compound & symmetry & system & measured & theory & remark & result \\
\hline
SnGe2Te3 & #164 & -2% equibiaxial strain in (0001) & - & GGA-PBEsol & - & lattice constant a 4.167 Å; lattice constant c 10.66 Å; density 6.700 g/cm³; mean distance to the nearest neighbour 2.963 Å; shortest distance from Sn to its first shell of neighbours 3.102 Å; longest distance from Sn to its first shell of neighbours 3.102 Å \\
PtRu11 & #25 & uniaxial [100] strain of +1.5% & - & GGA-PBE & - & volume 14 Å³ per atom \\
rock-salt AgCl & #225 & uniaxial [001] strain of +1.6% & - & MACE-MPA-0 (machine-learned potential) & - & energy relative to the unstrained cell 0.164 meV/atom; uniaxial stress, positive in tension 0.143 GPa \\
ordered Hf0.75Zr0.25O2 & #115 & -1.5% equibiaxial strain in (100) & - & GGA-PBE & - & energy relative to the unstrained cell 4.664 meV/atom; mean in-plane stress, positive in tension -4.312 GPa \\
Mo3TaS8 & P-6m2 & - & - & r²SCAN+rVV10 & doubtful: it includes the strain energy of another functional's geometry & formation energy -1.1 eV per atom \\
Cr2MnS4 & #12 & under uniaxial strain of +2.4% in the [010] direction, other dimensions fixed & unstrained Cr2MnS4 (Fd-3m): ordered moment = 4.7 μB (powder, for Mn, 4.2 K, neutron diffraction) & revTPSS & - & largest spin moment on one atom 3.920 μB \\
Ni2CoFeB4 & #8 & - & - & LDA (VWN) & - & magnetic moment 0.1 μB per atom \\
ZrSi3O8 & #160 & cell parameters taken from TiSi3O8 & - & GGA-PBEsol & - & mean distance to the nearest neighbour 1.609 Å; mean distance from the Zr site to its 4 nearest neighbours 1.877 Å \\
InBSb2 & #156 & +1.6% equibiaxial strain in (11-20) & - & GGA-PBEsol & - & strain normal to the (11-20) plane -1.687 % \\
γ-CuI & F-43m & - & hole mass = 1.4 m_e (γ), C11 = 45.1 GPa (sphalerite), C12 = 30.7 GPa (sphalerite) & GGA-PBE & - & hole mass (harmonic mean over directions) 0.427 m_e; shear modulus (Hill average) 14.40 GPa; Young's modulus (Hill average) 38.42 GPa; elastic constant C11 49.64 GPa; elastic constant C12 32.86 GPa \\
Co9Fe & #38 & uniaxial [010] strain of -3% & - & EAM (force field) & - & energy relative to the unstrained cell 5.674 meV/atom; uniaxial stress, positive in tension -6.155 GPa \\
MoWS2Se2 & - & two-dimensional (2D) nanosheet, biaxial strain ε_∥ = +2.25% & - & optB86b-vdW & - & electron affinity 4.4 eV \\